Calculated properties

DFT (PBEsol) run on T′-phase Eu2CuO4 finished: volume per atom = 12.6 Å³/atom
DFT (PBEsol) run on MoHfS4 (space group Cmmm) finished: volume per atom = 20.0 Å³/atom
PET-OMat-S (machine-learned potential) run on PbZnS2 (space group P3m1) finished: volume per atom = 27.1 Å³/atom
DFT (PBEsol) run on Pb2SnTiO6 (space group P2_1/c) finished: volume per atom = 12.7 Å³/atom
DFT (PBEsol) run on Au3CuSn4 (space group Pmma), +2% [001] uniaxial strain finished: volume per atom = 21.6 Å³/atom
PET-OMAD-S (machine-learned potential) run on BaBiO2Br (space group I4mm), -1% [110] uniaxial strain finished: volume per atom = 21.9 Å³/atom
SevenNet-l3i5 (machine-learned potential) run on SnWO5 (space group Pm), -0.8% (001) biaxial strain finished: volume per atom = 14.1 Å³/atom
DFT (PBE) run on Sn3STe2 (space group P-3m1), +2% [0001] uniaxial strain finished: volume per atom = 30.2 Å³/atom
DFT (PBE) run on Li2TaNbO6 (space group R3), -2.4% (0001) biaxial strain finished: volume per atom = 10.5 Å³/atom
DFT (r2SCAN) run on Pd2Si (space group P63/mmc), at 6 GPa finished: volume per atom = 13.7 Å³/atom [measured: Pd2Si (P-62m) at ambient pressure: volume = 13.94 Å³/atom (diffraction)]
DFT (PBEsol) run on PdAuSn8 (space group C222), at 4 GPa finished: volume per atom = 23.3 Å³/atom
PET-OMat-S (machine-learned potential) run on Ni4GeSi (space group Pmc2_1), -2.4% (100) biaxial strain finished: volume per atom = 11.2 Å³/atom
DFT (PBEsol) run on LaPb2TaO6 (space group C2/m), -1.5% (001) biaxial strain finished: volume per atom = 15.1 Å³/atom
DFT (PBE) run on Sr3SiS (space group P3m1), at 2 GPa finished: volume per atom = 31.7 Å³/atom
DFT (PBEsol) run on Ni3Pd (space group Fm-3m), at 7.5 GPa finished: volume per atom = 11.2 Å³/atom
MACE-MPA-0 (machine-learned potential) run on Ta3Zr2N5 (space group R-3m) finished: volume per atom = 11.4 Å³/atom